Calculated properties

With r2SCAN meta-GGA, we obtain for CaZnAs in C2/m an electron mass (at 6° from the normal to the bc plane) of 0.40 m_e, an electron mass (at 6° from c) of 0.56 m_e and an electron mass (along b) of 2.6 m_e.
With HSE06 hybrid DFT, we obtain for Ca2AcPaSb4 in P2/m, No. 10 a theoretical band gap of 0.46 eV.
Calculations on Ir3Ga2Al in P4/mmm, No. 123 with r2SCAN meta-GGA yield a mean Bader charge (Ir) of -1.35 e, a mean Bader charge (Ga) of 0.88 e and a mean Bader charge (Al) of 2.28 e.
Calculations on Cs2Cu3IrF12 in R-3m, No. 166 with r2SCAN+U yield an energy above hull of 2 meV/atom, a density of 5.00 g/cm³ and a formation energy with spin-orbit coupling of -2.182 eV/atom.
Calculations on CrAgAu6 in P4/mmm, No. 123 with r2SCAN meta-GGA yield a mean interband ε2 from 800 to 2500 nm of 53.
With r2SCAN+rVV10, we obtain for C21H30AgF6Sb in R3, No. 146 a mean Bader charge (Ag) of 0.53 e, a mean Bader charge (C) of -0.03 e, a mean Bader charge (Sb) of 3.39 e, a mean Bader charge (H) of 0.04 e and a mean Bader charge (F) of -0.73 e.
With r2SCAN meta-GGA, we obtain for Y3ScIn in Cmcm, No. 63 an electrons per atom (filled shells, In 5p) of 2.7 and a band centre from the Fermi level (filled shells, In 5p) of -1.73 eV.
Calculations on PbAuO2 in P-1, No. 2 with r2SCAN meta-GGA yield a theoretical least direct gap with spin-orbit coupling of 1.11 eV.
With r2SCAN+rVV10 shifted to the HSE06 gap, we obtain for C32H40N2S2 in P-1, No. 2 a refractive index at long wavelengths of 1.90, an electronic permittivity of 3.60, a refractive index at 589 nm of 2.18, a birefringence at long wavelengths of 0.626, a birefringence at 589 nm of 1.232 and an onset of direct absorption at 1 per μm of 2.41 eV.
With r2SCAN meta-GGA, we obtain for chromium gallium carbide (Cr2GaC) in R3m, No. 160 a bulk modulus of 144 GPa. In the lab, Cr2GaC (P63/mmc) shows a bulk modulus of 188 GPa (powder, synchrotron XRD in a diamond anvil cell to 50 GPa).
Calculations on RbZnBr3 in Cmc2_1, No. 36 with r2SCAN+rVV10 yield a mean electron effective mass of 0.35 electron masses.
Calculations on PbHClF2 in P2_1/m, No. 11 with r2SCAN shifted to the HSE06 gap + SOC yield a refractive index at 589 nm (along b) of 1.93, a refractive index at 589 nm (nearly perpendicular to the ab plane) of 1.98 and a refractive index at 589 nm (at 5° from a) of 2.07.
Calculations on Hf2CoSi2 in P4/mbm, No. 127 with r2SCAN meta-GGA yield a net magnetic moment of 0.00 μB per atom.
With r2SCAN meta-GGA, we obtain for Sr2PdGa3Ge4 in P-4m2, No. 115 a colour CIELAB (L*) of 79, a colour CIELAB (a*) of 0.00, a colour CIELAB (b*) of 5 and a colour CIELAB (C*) of 5.
With r2SCAN meta-GGA, we obtain for ScHf2Rh4Zn in R-3m, No. 166 a field gradient Vzz (Sc) of -0.02 ×10²¹ V/m², a field gradient Vzz (Hf) of 1.75 ×10²¹ V/m², a field gradient's asymmetry (Hf) of 0.00, a quadrupole coupling size (Hf) of 142 MHz, a highest NQR line (Hf) of 30.5 MHz and a field gradient Vzz (Zn) of 0.04 ×10²¹ V/m².
With r2SCAN meta-GGA, we obtain for Ir2ZrSi in Cmcm, No. 63 an elastic constant (C11) of 315 GPa, an elastic constant (C12) of 198 GPa, an elastic constant (C13) of 216 GPa, an elastic constant (C22) of 383 GPa, an elastic constant (C23) of 121 GPa and an elastic constant (C33) of 462 GPa.